Calculated properties

* Ge₂N₂O [Cmc2₁], -0.5% [001] uniaxial strain: r²SCAN unit-cell parameter a 9.347 angstrom, b 5.784 angstrom, cell length c 5.105 angstrom, calculated density 4.556 g/cc, avg. NN distance rNN 1.786 angstrom, shortest center-to-vertex distance in the N coordination polyhedron 1.821 angstrom [expt.: Ge2N2O (Cmc21): a = 9.312, b = 5.755, c = 5.105 Å (diffraction, on the paper's own axes)]
* W₆C₅ [C2/m]: PBEsol DOS near EF (about ±0.4 eV) 0.342 states/eV per atom
* VCu₂OF₄ [Cmcm]: PBE+U average volume per atom 13.5 Å³/atom
* RhRu₂ [C2/c], +2.4% axial strain along [001] at fixed cross-section: PBEsol calculated band-gap energy 0.00 eV
* ordered Si₀.₅Ge₀.₅ [P2/c]: PET-MAD-S 1.6 (machine-learned potential) average volume per atom 16.9 Å³/atom
* In2SeS [P-6m2]: MACE-MPA-0+D3(BJ) (machine-learned potential) compression modulus 33 GPa
* CSi₂ [P-3m1], +0.75% [11-20] uniaxial strain: Tersoff (force field) energy relative to the unstrained structure 0.660 meV atom⁻¹, uniaxial tensile stress (negative in compression) 2.217 GPa
* B8N7P [Pm], +0.8% uniaxial strain along [010]: GFN1-xTB (tight binding) energy relative to the unstrained structure 0.908 meV atom⁻¹, uniaxial tensile stress (negative in compression) 5.448 GPa
* GaCu₂Sr [R-3m], +1% [0001] uniaxial strain: PBE DOS near EF (about ±0.2 eV) 0.477 states/eV per atom, average electron speed at the Fermi level 6.351 10⁵ m/s
* Ni₃Gd₂Ge₅ [Ibam]: PBE+U unit-cell parameter a 9.786 angstrom, b 11.68 angstrom, cell length c 5.921 angstrom
* Li4YTaO6 [C2], +2.4% uniaxial strain along [100]: PBE hole effective mass (harmonic mean over directions) 1.663 m₀
* LuAgF4 [R-3m]: PBE calculated density 6.631 g/cc
* ordered In₀.₄Ga₀.₄Al₀.₂N [C222₁]: PET-OMAD-S (machine-learned potential) longitudinal sound velocity vl (polycrystalline) 6.541 km/s, transverse wave speed cT in a polycrystalline solid 3.500 km/s, Debye temperature from elastic wave velocities 498.6 K
* AuSbSn₂ [P-3m1]: PBEsol average volume per atom 25.9 Å³/atom
* VCu2Ge [P4/mmm]: PBEsol ΔEf -0.11 eV atom⁻¹
* ScLaO₃ [P3m1], at the lattice parameters of LaYO₃: PBEsol total (electronic + ionic) dielectric constant 29.5 [expt.: unstrained ScLaO3 (Pnma): static permittivity = 30 (298 K)]
* Pb5Ge11 [P3m1], +2% biaxial strain in the (0001) plane: PBEsol calculated band-gap energy 0.00 eV
* cubic ZrBaO₃ [Pm-3m], (110) biaxial strain, ε = -0.8%: rigid-ion Morse (force field) energy relative to the unstrained structure 2.061 meV atom⁻¹, average in-plane stress (σxx + σyy)/2 (tensile > 0) -2.837 GPa
* CuFeOS [Pm]: BLYP (remark: doubtful: it includes the strain energy of another functional's geometry) ΔEf -0.55 eV atom⁻¹
* TiSiC2 [P3m1], +1% biaxial strain in the (0001) plane: PBEsol (remark: doubtful) hole effective mass (harmonic mean over directions) 4.447 m₀
* rocksalt GeSe: r²SCAN average volume per atom 22.0 Å³/atom [expt.: GeSe (Pnma): volume = 22.91 Å³/atom (diffraction)]
* BiInOTe [P4/nmm]: revTPSS DOS near EF (about ±0.2 eV) 0.392 states/eV per atom
* ZnHgCdTe₃ [P3m1]: r²SCAN lowest optical phonon frequency at Γ (imaginary shown as negative) 22.59 cm-1
* rocksalt LiH, under biaxial strain of +2% in the (001) plane, other dimensions fixed: AM05 energy relative to the unstrained structure 1.892 meV atom⁻¹, average in-plane stress (σxx + σyy)/2 (tensile > 0) 1.782 GPa
* MgBa₂Ge₂O₇ [P-42₁m]: r²SCAN hole effective mass (harmonic mean over directions) 7.865 m₀
* TiSiO₄ [F-43m]: PBE (remark: doubtful) hole effective mass (harmonic mean over directions) 1.673 m₀
* BiInCuNi₂ [P3m1]: PBEsol DOS near EF (about ±0.2 eV) 0.360 states/eV per atom
* beta-Si₃N₄, (0001) biaxial strain, ε = -1.6%: HSE06@PBE calculated minimum direct band gap 5.841 eV [expt.: unstrained Si3N4 (c (cubic), Fd-3m): band gap = 4.8 eV]
* ordered PbHf₀.₅Ti₀.₅O₃ [Pmm2]: PBEsol (remark: without LO-TO splitting) highest optical phonon frequency at Γ 725 cm-1
* BeCd₂S₂Se [P3m1]: PBE ΔEf -0.62 eV atom⁻¹
* Mn [Fm-3m], at 2 gigapascals: rSCAN (remark: doubtful) DOS near EF (about ±0.2 eV) 1.379 states/eV per atom, average electron speed at the Fermi level 4.150 10⁵ m/s
* ordered Sn₀.₂₅Ge₀.₅Si₀.₂₅O₂ [C2/m], (001) biaxial strain, ε = -1%: PBEsol+D3 CBM effective mass 0.26 m₀